Al1 In3 O6 [#146] (-1.6% biaxial strain parallel to (0001)) was studied in GGA-PBE, where its cell length a equals 5.305 Å, its c-axis lattice parameter equals 14.46 Å, its ρ equals 6.605 g cm⁻³, its mean nearest-neighbour distance equals 2.001 Å, its shortest O–neighbor distance in the first coordination shell equals 1.919 Å and its distance from oxygen to the furthest atom in its first coordination sphere equals 2.294 Å.
wurtzite InP [#186] (-1% biaxial strain parallel to (0001)) was studied in GGA-PBEsol, where its cell length a equals 4.101 Å, its c-axis lattice parameter equals 6.838 Å, its ρ equals 4.861 g cm⁻³, its mean nearest-neighbour distance equals 2.525 Å, its shortest In–neighbor distance in the first coordination shell equals 2.525 Å and its distance from indium to the furthest atom in its first coordination sphere equals 2.542 Å. Experimentally, InP (P63mc) has a = 4.142, c = 6.801 Å (nanostructure, X-ray diffraction). Experimentally, unstrained InP (F-43m) has a density of 4.79 g/cm³ (theoretical density).
Within GGA-PBEsol, Cu1 Ni2 Sn1 [#40] is found to have a cell length a of 4.237 Å, a cell length b of 9.222 Å, a c-axis lattice parameter of 5.252 Å, a ρ of 9.699 g cm⁻³, a mean nearest-neighbour distance of 2.531 Å and a shortest Cu–neighbor distance in the first coordination shell of 2.502 Å.
Sn2SSe [R-3m] (-2% biaxial strain in the (10-10) plane) was studied in GGA-PBE, where its cell length a equals 4.250 Å, its c-axis lattice parameter equals 20.20 Å, its ρ equals 5.603 g cm⁻³, its mean nearest-neighbour distance equals 2.927 Å, its shortest Se–neighbor distance in the first coordination shell equals 2.993 Å and its distance from selenium to the furthest atom in its first coordination sphere equals 3.008 Å.
Within GGA-PBEsol, C2 Mo1 Si1 [#156] (external pressure of 8 GPa) is found to have a cell length a of 3.061 Å, a c-axis lattice parameter of 21.67 Å, a ρ of 5.594 g cm⁻³, a mean nearest-neighbour distance of 1.912 Å and an average distance from the Mo site to its 4 nearest neighbors of 2.002 Å.
O8 Ti1 Zr3 [#115] (external pressure of 4 GPa) was studied in GGA-PBEsol, where its cell length a equals 3.519 Å, its c-axis lattice parameter equals 10.21 Å, its ρ equals 5.902 g cm⁻³, its mean nearest-neighbour distance equals 2.028 Å, its shortest O–neighbor distance in the first coordination shell equals 1.984 Å and its distance from oxygen to the furthest atom in its first coordination sphere equals 2.048 Å.
Co2 Ni1 Pt1 Si4 [#6] was studied in r²SCAN, where its cell length a equals 5.146 Å, its cell length b equals 3.336 Å, its c-axis lattice parameter equals 5.825 Å, its ρ equals 8.037 g cm⁻³, its mean nearest-neighbour distance equals 2.279 Å and its β angle of the conventional unit cell equals 90.32 °.
Within rev-vdW-DF2, Ge2 S1 Se3 Sn2 [#6] (external pressure of 4 GPa) is found to have a cell length a of 4.256 Å, a cell length b of 3.920 Å, a c-axis lattice parameter of 10.82 Å, a ρ of 5.995 g cm⁻³, a mean nearest-neighbour distance of 2.620 Å and a shortest Se–neighbor distance in the first coordination shell of 2.569 Å.
A sheet of MoSeTe was studied in GGA-PBE, where its cell length a equals 3.437 Å, its mean nearest-neighbour distance equals 2.614 Å and its thickness between the outermost atoms equals 3.482 Å.
Ga1 La1 O3 [#74] was studied in GGA-PBE, where its cell length a equals 5.543 Å, its cell length b equals 7.863 Å, its c-axis lattice parameter equals 5.598 Å, its ρ equals 6.986 g cm⁻³, its mean nearest-neighbour distance equals 2.082 Å and its shortest La–neighbor distance in the first coordination shell equals 2.385 Å. In experiments on Ga1 La1 O3 (perovskite, Pnma), the density is 7.208 g/cm³ (from unit-cell volume).
Within r²SCAN, As2 Ga3 Sb1 [#10] is found to have a cell length a of 6.662 Å, a cell length b of 3.868 Å, a c-axis lattice parameter of 9.567 Å, a ρ of 6.476 g cm⁻³, a mean nearest-neighbour distance of 2.682 Å and a β angle of the conventional unit cell of 90.22 °.
Within GGA-PBE, Mg1 O4 Sc1 Y1 [#39] (external pressure of 6 GPa) is found to have a cell length a of 5.422 Å, a cell length b of 5.345 Å, a c-axis lattice parameter of 11.19 Å, a ρ of 4.549 g cm⁻³, a mean nearest-neighbour distance of 1.990 Å and a shortest O–neighbor distance in the first coordination shell of 1.959 Å.